Q: What does LDA give for rock-salt MgS [Fm-3m]?
A: The calculated smallest direct gap is 3.595 eV.

Task: estimate the PBEsol result for LaCd₂Ge₂ [P-3m1].
Answer: density of states within about 0.2 eV of the Fermi level 0.477 states/eV per atom, shear modulus (Hill average) 21.81 GPa, Young's modulus (Hill average) 58.91 GPa, elastic constant C11 110.6 GPa, elastic constant C12 43.33 GPa and elastic constant C13 47.30 GPa

Q: What does PBEsol give for wurtzite MgSe (remark: without LO-TO splitting)?
A: The top optical phonon is 289 cm-1.

In experiments on Sr2ZnN2 (I4/mmm), the volume is 19.24 Å³/atom (diffraction).
Task: estimate the WC result for Sr2ZnN2 [I4/mmm].
Answer: volume 18.6 Å³/atom

In experiments on LaCuO2 (R-3m), the highest zone-centre phonon is 652 cm⁻¹ (3-layer polytype, powder, Raman).
Task: estimate the PBEsol result for delafossite LaCuO₂ (remark: without LO-TO splitting).
Answer: top optical phonon 648 cm-1

Task: estimate the WC result for rock-salt LuS [Fm-3m] (-0.75% biaxial strain in the (001) plane).
Answer: density of states within about 0.2 eV of the Fermi level 0.389 states/eV per atom, mean Fermi velocity 9.943 10⁵ m/s, energy relative to the unstrained cell 2.042 meV/atom and mean in-plane stress, positive in tension -2.415 GPa

Experimentally, unstrained SrS (face-centred cubic, Fm-3m) has a band gap of 4.3 eV.
Task: estimate the PBEsol result for rock-salt SrS [Fm-3m] ([001] axis strained uniaxially by +1%).
Answer: calculated band gap 2.30 eV

Task: estimate the vdW-DF result for BaAlSiH [P3m1] (-0.8% uniaxial strain along [0001]).
Answer: calculated smallest direct gap 1.277 eV